Computed values

## distorted inverse spinel LiCuVO₄
BLYP results
remark: it relaxed far from the starting structure
calculated least direct gap: 0.70 eV
experimental value: optical gap 2.15 eV (single crystal, along b, ellipsometry on cooling)

## K₂Ce(PO₄)₂ (space group I4₁/amd, #141)
B3LYP results
formation energy: -2.75 eV per atom

## half-Heusler HfCoSb
optB86b-vdW results
formation energy: -0.70 eV per atom

## RuSe2 (space group Pa-3)
BLYP results
volume: 19.2 Å³ per atom
experimental value: volume 17.41 Å³/atom (diffraction)